DFT results

HSEsol predicts that Mg₂Ge₃ (No. 58) has a calculated band-gap energy of 0.00 eV.

r²SCAN predicts that FeNi2Ga (P4/mmm) (at 5 GPa) has a mean density of states in a window of roughly ±0.2 eV centred on EF of 0.510 states/eV per atom, an average Fermi velocity of 3.772 10⁵ m/s, a spin polarization near the Fermi level of -31.23 % and a largest on-site spin moment of 2.935 μB.

GGA-PBEsol predicts that CdZn₇Se₈ (No. 156) has an atomic volume of 23.1 Å³/atom.

GGA-PBEsol predicts that CdZrN₂ (No. 156) (remark: without LO-TO splitting) has a highest phonon wavenumber at q = 0 (without LO–TO splitting) of 638 cm^-1.

HSE gives BaSn₂ (No. 191) a calculated band-gap energy of 0.00 eV.

Experimentally, Zr3GeO8 (I-42m) at ambient pressure has a volume of 10.91 Å³/atom (diffraction). MACE-MPA-0+D3(BJ) (machine-learned potential) gives Zr₃GeO₈ (No. 121) (pressure: 3 GPa) an atomic volume of 11.1 Å³/atom.

r2SCAN+rVV10 predicts that CoAsO₄ (No. 10) has a bulk modulus K of 91 GPa.

r2SCAN+SOC gives Zr4Ti2MoBi (Amm2) an atomic volume of 20.8 Å³/atom.

PET-OMat-S (machine-learned potential) gives Co₄PtPd₂Ni₃ (No. 99) (pressure: 20 GPa) an atomic volume of 11.2 Å³/atom.

r²SCAN gives Sb4SSe5 (C2/m) a calculated band-gap energy of 0.00 eV.

SCAN gives InBAsSb (No. 123) an atomic volume of 20.3 Å³/atom.

LDA gives Cd₃Hg₂S₅ (No. 44) an electron band mass of 0.05 m0.

r2SCAN+D3(BJ) predicts that VS2 (P-6m2) (on the lattice of MoS2) has a magnetization M of 0.33 μB/atom.

PET-MAD-S 1.6 (machine-learned potential) gives Pb4CdS2Se3 (R3m) (at 4 GPa) an atomic volume of 25.3 Å³/atom.

When Ba2DyBiO6 (Fm-3m) at ambient pressure is measured, the volume is 15.81 Å³/atom (diffraction). PET-OMat-S (machine-learned potential) predicts that Ba₂DyBiO₆ (No. 225) (pressure: 2 GPa) has an atomic volume of 16.3 Å³/atom.

r²SCAN gives MgMo₅S₈ (No. 216) (lattice fixed to that of MgMo₅Se₈) a calculated band-gap energy of 0.20 eV.

GGA-PBEsol predicts that CsInSnF₆ (No. 149) has a calculated minimum direct band gap of 3.274 eV.

HSE gives Hg2CdTe3 (P-3m1) a mean density of states in a window of roughly ±0.2 eV centred on EF of 0.442 states/eV per atom.

OFR2 predicts that Pb₄Sn₂Se₅Te (No. 156) (remark: doubtful: it includes the strain energy of another functional's geometry) has a heat of formation of -0.53 eV atom⁻¹.

PET-OMAD-S (machine-learned potential) predicts that AgLi₂LaBi₂ (No. 164) has a lowest ω_opt(Γ) (< 0 if imaginary) of 32.99 cm^-1.

SCAN gives Mg8SeTe7 (Pmm2) (+1.5% uniaxial strain along [010]) a calculated minimum direct band gap of 2.733 eV.

HSE predicts that Ba₄Al₆O₁₂Te (No. 217) has a calculated minimum direct band gap of 3.741 eV.

GGA-PBEsol predicts that Sc3GeN (Pm-3m) (at 12 GPa) has a mean density of states in a window of roughly ±0.2 eV centred on EF of 0.504 states/eV per atom.

GGA-PBEsol predicts that ZrTi₃B₂ (No. 1) (P1 ordering, 46% unlike pairs) has a mean density of states in a window of roughly ±0.4 eV centred on EF of 0.805 states/eV per atom, an ω_max(Γ) of the simulation cell of 749.7 cm^-1 and an energy per atom referenced to the Cm atomic arrangement of -2.322 meV atom⁻¹.

MACE-MPA-0 (machine-learned potential) gives Mn₃Co₃Pt₂Ni₂ (No. 99) a C44 of 129.1 GPa, a polycrystalline Poisson's ratio ν (Hill average) of 0.351, a polycrystalline P-wave velocity of 4.687 km s⁻¹, a polycrystalline shear wave velocity of 2.245 km s⁻¹ and a Debye temperature from elastic constants of 323.5 K.

LDA predicts that HfSi3C4 (P-43m) (Imm2 order with 50% unlike pairs) has an atomic volume of 11.4 Å³/atom.

PET-OMAD-S (machine-learned potential) gives MgZn₇Te₈ (No. 121) a bulk modulus K of 47 GPa.

MGGAC gives TaPdTe₄ (No. 8) a mean density of states in a window of roughly ±0.2 eV centred on EF of 0.545 states/eV per atom.

r²SCAN gives NaBrI₆ (No. 166) a hole effective mass mh* harmonically averaged over directions of 1.781 m0.

r2SCAN+rVV10 predicts that Ga₆SeTe₈ (No. 156) (lattice fixed to that of Sb₆SeTe₈) has a calculated band-gap energy of 0.00 eV.

SevenNet-0 (machine-learned potential) gives NaClF (No. 139) an atomic volume of 18.6 Å³/atom.

GGA-PBEsol predicts that BaPb₂GaO₄F (No. 140) has a hole effective mass mh* harmonically averaged over directions of 0.668 m0.